rev-vdW-DF2 predicts that a substitutional Ga impurity at the Pb site in alpha-PbO in P4/nmm, #129 (1-in-16 replacement) has a unit-cell edge length a of 4.010 Å, a length of lattice vector c of 5.002 Å, a mean dopant–neighbour distance over the 4 closest atoms of 2.019 Å and a volumetric strain based on volume per atom of -1.831 %. rVV10 predicts that ordered W₀.₅Mo₀.₅O₃ in Pm, #6 has a unit-cell edge length a of 3.876 Å, a cell length b of 3.746 Å, a length of lattice vector c of 7.289 Å, a D_calc of 6.063 g/cc, an average nearest-neighbor distance of 1.791 Å and a conventional-cell β of 103.4 deg. PBE predicts that a substitutional N impurity at the O site (site 5 of 6) in Zn₃Ga₂O₆ in R3m, #160 (5.56% N doping) has a unit-cell edge length a of 3.248 Å, a length of lattice vector c of 42.02 Å, a mean dopant–neighbour distance over the 4 closest atoms of 2.062 Å and a volumetric strain based on volume per atom of 0.333 %. r2SCAN predicts that CuBiOTe in P4/nmm has a unit-cell edge length a of 4.030 Å and a length of lattice vector c of 9.641 Å. Experiment gives it a = 4.04, c = 9.52 Å (powder). PBEsol gives a substitutional Zn impurity at the Ni site in MnFeNi₆ in Fm3̄m, #225 (1-in-24 replacement) a unit-cell edge length a of 7.016 Å, a mean dopant–neighbour distance over the 12 closest atoms of 2.506 Å and a volumetric strain based on volume per atom of 0.659 %. PBEsol predicts that ordered W₀.₅Mo₀.₅SiC₂ in P3m1, #156 has a unit-cell edge length a of 3.087 Å and a length of lattice vector c of 11.02 Å. r2SCAN predicts that a substitutional N impurity at the O site (next to 2 Ca and 2 Zn) in CaZn₃O₄ in Amm2, #38 (12.5% N doping) has a unit-cell edge length a of 3.348 Å, a cell length b of 7.905 Å, a length of lattice vector c of 8.400 Å, a mean dopant–neighbour distance over the 4 closest atoms of 2.065 Å and a volumetric strain based on volume per atom of 1.373 %. PBEsol gives α-W a unit-cell edge length a of 3.152 Å, a D_calc of 19.49 g/cc, an average nearest-neighbor distance of 2.730 Å and a shortest interatomic distance d_min of 2.730 Å. Experiment gives W (Im-3m) a = 3.165 Å (bcc, 298 K) and a density of 19.25 g/cm³ (bcc, 293 K, X-ray diffraction). PBE gives SnSe₂ in Fd3̄m, #227 a unit-cell edge length a of 11.06 Å, a D_calc of 5.430 g/cc, an average nearest-neighbor distance of 2.752 Å and a shortest interatomic distance d_min of 2.752 Å. In the lab, SnSe2 (trigonal, P-3m1) shows a density of 6.01 g/cm³. PBEsol gives WCr2P3 in P-6m2 a unit-cell edge length a of 3.114 Å and a length of lattice vector c of 9.090 Å. PBEsol gives ordered Sn₀.₅Si₀.₅O₂ in C222₁, #20 a unit-cell edge length a of 7.208 Å, a cell length b of 7.238 Å, a length of lattice vector c of 7.474 Å, a D_calc of 3.591 g/cc, an average nearest-neighbor distance of 1.688 Å and a shortest interatomic distance d_min of 1.636 Å. PBEsol gives Cu₂GaBS₄ in I4̄, #82 a unit-cell edge length a of 5.094 Å, a length of lattice vector c of 9.834 Å, a D_calc of 4.372 g/cc, an average nearest-neighbor distance of 2.064 Å and a shortest interatomic distance d_min of 1.938 Å. PBEsol predicts that a substitutional Ni impurity at the Co site in Fe₃Co in Pmma, #51 (25% Ni doping) has a unit-cell edge length a of 3.960 Å, a cell length b of 2.799 Å, a length of lattice vector c of 7.939 Å, a mean dopant–neighbour distance over the 8 closest atoms of 2.434 Å and a volumetric strain based on volume per atom of 0.238 %. r2SCAN gives Ti₃MoN₂ in Imm2, #44 a unit-cell edge length a of 4.167 Å, a cell length b of 4.178 Å, a length of lattice vector c of 8.595 Å, a D_calc of 5.938 g/cc, an average nearest-neighbor distance of 2.026 Å and a shortest interatomic distance d_min of 1.982 Å. PBEsol gives Ga₂AlPSb₂ in P3m1, #156 a unit-cell edge length a of 4.179 Å, a length of lattice vector c of 10.29 Å, a D_calc of 4.707 g/cc, an average nearest-neighbor distance of 2.504 Å and a shortest interatomic distance d_min of 2.352 Å. PBE predicts that a substitutional W impurity at the Ti site in Ta₃TiC₄ in Pm3̄m, #221 (12.5% W doping) has a unit-cell edge length a of 4.448 Å, a mean dopant–neighbour distance over the 6 closest atoms of 2.237 Å and a volumetric strain based on volume per atom of 0.056 %.